Simulation summary

Crystal, Space group, System, Method, Remark, Result, experiment
WSSe, R3m, "sheet, 3 layers", PBE+D3(BJ), doubtful, ionization energy 3.77 eV, -
ScIn3O6, No. 146, "Mg dopant on a Sc site, 1/4 substitution", optB88-vdW, -, calculated largest eigenvalue gap in the neighborhood of the Fermi level 2.300 eV; calculated E_gap (HOMO-LUMO) 0.000 eV, -
ordered Mg0.5Cd0.5Ag, No. 225, "neutral Cd-on-Ag antisite defect, 32-atom supercell, elemental reference states", RPBE, doubtful: it includes the strain energy of another functional's geometry, formation energy E_f 0.35 eV, -
nickel diantimonide (NiSb2), No. 58, "(010) facet, 12.7 Å thick film", DFT-LDA, -, N(E) within ~0.2 eV of EF 0.527 states/eV per atom, -
Ga3AsSb2, No. 156, "neutral H interstitial defect, 24 atoms/cell", DFT (PBEsol), -, largest displacement magnitude among host-lattice atoms 0.484 Å, -
La3CuGeSe7, P63, -, DFT (PBE), -, a 10.81 Å; c-axis lattice parameter 6.210 Å, a = 10.62 Å (hexagonal)
zirconium(III) nitride (ZrN), No. 194, "(11-20) facet, 11.1 Å thick film", r2SCAN meta-GGA, -, vacuum work function 3.86 eV, ZrN (Fm-3m): work function 3.9 eV
Sb2Se2Te, No. 166, -, r2SCAN+D3(BJ), -, average volume per atom 28.7 Å³ per atom, Sb2Se2Te (R3m): volume 28.79 Å³/atom (diffraction)
TaMoN2, -, "film with its surfaces parallel to the (10-10) planes, approx. thickness 8 Å, P instead of the outermost N", DFT (PBE), -, N(E) within ~0.2 eV of EF 0.591 states/eV per atom, -
ilmenite sodium metaniobate, -, "(10-11) facet, 17.9 Å thick film", DFT (PBE), -, electron affinity (EA) 2.64 eV, -
thortveitite-type YPS, -, -, revPBE, -, average electron effective mass 0.55 m_e, -
ST12 germanium, -, "(001) facet, 10.5 Å layer with hydrogen surface passivation", DFT-LDA, -, ionization energy 4.73 eV, -